formula, symmetry, theory, result, experiment
MnW2Se2S4, Pc, DFT-HSE06, computed minimum direct band gap 0.68 eV; computed band-gap energy (incl. SOC) 0.42 eV, -
BaSrPI, R3m, DFT-HSE06, computed minimum direct band gap 2.13 eV; computed band-gap energy (incl. SOC) 2.09 eV; computed SOC-corrected minimum direct gap 2.12 eV, -
Li3LuSb2, P-3m1, DFT-HSE06, computed minimum direct band gap 1.45 eV; computed band-gap energy (incl. SOC) 0.00 eV, -
Na3Ca2USe6, C2/m, DFT-HSE06, computed minimum direct band gap 2.41 eV, -
wurtzite-derived Zn2PN3, -, DFT-HSE06, computed minimum direct band gap 4.97 eV; computed band-gap energy (incl. SOC) 4.17 eV, "band gap 4.2 eV (powder, N K-edge X-ray emission and absorption spectroscopy)"
BaYCuTeSe2, Cmcm, DFT-HSE06, computed minimum direct band gap 1.65 eV; computed band-gap energy (incl. SOC) 1.32 eV; computed SOC-corrected minimum direct gap 1.50 eV, -
Bi(AsF6)F2, P21/m, r²SCAN+rVV10, computed minimum direct band gap 5.27 eV; computed band-gap energy (incl. SOC) 4.74 eV, -
ZnCoF6, R-3, GW (G0W0 from r²SCAN), computed minimum direct band gap 2.75 eV; computed band-gap energy (incl. SOC) 2.64 eV; quasiparticle weight at the valence band maximum 0.65; Z_CBM 0.63, -
ScCr3O9, Cc, DFT-HSE06, computed minimum direct band gap 2.29 eV, -
Ba4CaCu2V4F28, C2, r²SCAN+U, computed minimum direct band gap 0.57 eV, -
Mn3Fe3Te2O16, P1, DFT-HSE06, computed minimum direct band gap 2.22 eV; computed band-gap energy (incl. SOC) 2.19 eV, -
C12H20S6, I4_1/a, DFT-HSE06, computed minimum direct band gap 4.72 eV; computed band-gap energy (incl. SOC) 4.65 eV, -